According to r2SCAN+rVV10, Sn₄TeSe₃ (Pmn2₁) has a density of 5.97 g/cm³, an energy above competing phases of 49 meV/atom and a cohesive energy of 3.41 eV/atom. According to HSE06, barium trisulfide (P4̄2₁m) has a calculated band gap of 2.47 eV. Experiment gives BaS3 (P-421m) a band gap of 2.51 eV (nanostructure, diffuse reflectance).